Computed values

At the MACE-MPA-0 (machine-learned potential) level, Au2Ca4S (space group #11) (remark: without LO-TO splitting) shows a highest zone-center phonon frequency of 293 cm⁻¹.
According to optB88-vdW, Rb3KIn4Sb4H4 (space group R3m) (remark: doubtful) has a hole mass (harmonic mean over directions) of 0.112 m_e.
According to evGW0@r2SCAN, Hg2Cs2Br2I3Cl (space group #6) (+0.8% [001] uniaxial strain) has a theoretical band gap of 4.27 eV.
According to hybrid DFT (HSE06), NiCo2Mo3 (space group #187) (remark: doubtful) has a lowest optical phonon at the zone centre (negative if imaginary) of 18.21 cm⁻¹.
According to r2SCAN+D3(BJ), C12H12N2Te2 (space group #2) (6 GPa) has a lowest optical phonon at the zone centre (negative if imaginary) of 61.60 cm⁻¹.
According to PET-OMAD-S+D3(BJ) (machine-learned potential), C2H6Cd (space group #14) (2 GPa) (remark: without LO-TO splitting) has a highest zone-center phonon frequency of 3085 cm⁻¹.
According to HSE06+D3, C8H8Br4 (space group #14) (+1.5% equibiaxial strain in (001)) has a theoretical smallest direct gap of 4.587 eV, a hole mass (harmonic mean over directions) of 1.692 m_e, an energy relative to the unstrained cell of 0.194 meV/atom and a mean in-plane stress, positive in tension of 0.220 GPa.
According to DFT (r2SCAN), HfO2 (space group #225) (using the AmO2 cell parameters) (remark: without LO-TO splitting) has a highest zone-center phonon frequency of 443 cm⁻¹. In experiments on unstrained HfO2 (P21/c), the highest zone-centre phonon is 773 cm⁻¹ (Raman scattering).
According to B3LYP, GaAgS2 (space group #156) has a theoretical band gap of 2.12 eV. As measured, GaAgS2 (I-42d) has a band gap of 2.73 eV (direct).
According to r2SCAN+D3(BJ), MgSn2O3 (space group #31) has a hole mass (harmonic mean over directions) of 0.488 m_e.
At the rev-vdW-DF2 level, TiZr2S5Se (space group Cm) shows a formation energy of -1.56 eV per atom.
According to PET-OMat-S (machine-learned potential), ZnCuLaGe2 (space group #119) (remark: without LO-TO splitting) has a highest zone-center phonon frequency of 226 cm⁻¹.